First-principles data

- InGa₂SbBi₂ (space group No. 156): vdW-DF-cx formation enthalpy 0.01 eV/atom
- Ba₂BiTaO₆ (space group No. 148): HSE06@PBE calculated minimum direct band gap 3.792 eV [measured: Ba2BiTaO6 (R-3): band gap 3.2 eV (film, 40 nm, optical absorption)]
- GaBP₂ (space group No. 115): PET-OMAD-S (machine-learned potential) C44 86.78 GPa, Poisson's ratio (Hill) 0.244, hardness (Vickers, empirical estimate) 10.69 GPa, polycrystalline P-wave velocity 7.381 km s⁻¹, transverse acoustic velocity v_T in polycrystalline form 4.295 km s⁻¹, Debye characteristic temperature from elastic data 570.0 K
- hcp Li (space group P63/mmc), -1% uniaxial strain along [11-20]: MEAM (force field) E_strain 0.095 meV/atom, uniaxial tensile stress (negative in compression) -0.146 GPa
- Fe7PtPd6 (space group P4/mmm): GGA-PBE magnetization M 1.63 μB/atom
- ZnSiN2 (space group R3m), -2.25% uniaxial strain along [11-20]: GGA-PBE E_strain 4.105 meV/atom, uniaxial tensile stress (negative in compression) -5.747 GPa
- BaCa₂Sb₂ (space group No. 36): GGA-PBEsol density 4.364 g/cm^3, mean nearest-neighbour distance 3.186 Å, cell parameter a 5.038 Å, cell length b 19.31 Å, length of lattice vector c 7.213 Å, mean first-shell distance at the Sb site 3.282 Å
- Ga₄TeSeS₂ (space group No. 156): r²SCAN+D3(BJ)+SOC reciprocal of the direction-averaged inverse hole effective mass 0.245 m_e
- TaMoN2 (space group P63/mmc), -0.75% biaxial strain in the (10-10) plane: r²SCAN volume 10.3 Å³ per atom
- Zn₄GeSiO₈ (space group No. 82): GGA-PBEsol C33 165.2 GPa, C44 60.85 GPa, Poisson's ratio (Hill) 0.360, polycrystalline P-wave velocity 6.085 km s⁻¹, transverse acoustic velocity v_T in polycrystalline form 2.844 km s⁻¹, Debye characteristic temperature from elastic data 419.6 K
- TiReTe₄ (space group No. 187), under 0.5 GPa: r²SCAN+rVV10 magnetization M 0.14 μB/atom
- PtNiSi2 (space group Pmc21), at 15 GPa: GGA-PBEsol cell parameter a 3.370 Å, cell length b 5.649 Å, length of lattice vector c 5.236 Å, density 10.33 g/cm^3, mean nearest-neighbour distance 2.272 Å, shortest Si–X distance (X in the first shell) 2.239 Å
- InGaPAs (space group No. 156), under biaxial strain of -0.5% in the (11-20) plane: PBE0@PBE calculated electronic band gap 1.75 eV
- ordered ZnSe₀.₅Te₀.₅ (space group No. 115): PET-OMat-S (machine-learned potential) volume 26.5 Å³ per atom
- TiLi₂Al (space group No. 225): GGA-PBEsol (remark: without LO-TO splitting) ω_max(Γ) 473 1/cm
- TiSn₃S₄Se₄ (space group No. 12), biaxially strained by +3% in the (010) plane, cell otherwise fixed: revTPSS density of states within about 0.4 eV of the Fermi energy 0.261 states/eV per atom
- A15 Ti₃Au, under biaxial strain of +2% in the (001) plane: GGA-PBEsol volume 16.4 Å³ per atom [measured: unstrained Ti3Au (Pm-3n): volume 16.54 Å³/atom (diffraction)]
- ZrAg (space group No. 166): PET-MAD-S 1.6 (machine-learned potential) isotropic shear modulus μ (Hill approximation) 12.14 GPa, modulus of elasticity (Hill average) 34.40 GPa, relative energy E_rel (reference: P4/nmm structure) 284.7 meV/atom, Poisson's ratio (Hill) 0.417, polycrystalline P-wave velocity 3.240 km s⁻¹, transverse acoustic velocity v_T in polycrystalline form 1.224 km s⁻¹
- ordered ZnSe₀.₇₅S₀.₂₅ (space group No. 215): PET-OMat-S (machine-learned potential) (remark: without LO-TO splitting) ω_max(Γ) 268 1/cm
- GeSb2SeTe3 (space group R3m): vdW-DF volume 34.7 Å³ per atom
- vanadium trifluoride oxide (space group No. 14): PBE+D3(BJ) density 2.953 g/cm^3, mean nearest-neighbour distance 1.713 Å, cell parameter a 4.854 Å, cell length b 12.52 Å, length of lattice vector c 4.791 Å, interaxial angle β in the conventional cell 106.8 degrees [measured: a = 5.569, b = 5.007, c = 9.341 Å (single crystal, single-crystal X-ray diffraction, on the paper's own axes); VOF3 (phase not stated): density 2.459 g/cm³ (293 K, pycnometry)]
- In₂GeSiO₇ (space group No. 8): GGA-PBE formation enthalpy -1.93 eV/atom
- orthorhombic nickel monogermanide (space group No. 62): GGA-PBEsol formation enthalpy -0.38 eV/atom
- Cu2CdSnSe4 (space group P-3m1), at 5 GPa: GGA-PBEsol volume 23.5 Å³ per atom [measured: Cu2CdSnSe4 (I-42m) at ambient pressure: volume 24.26 Å³/atom (diffraction)]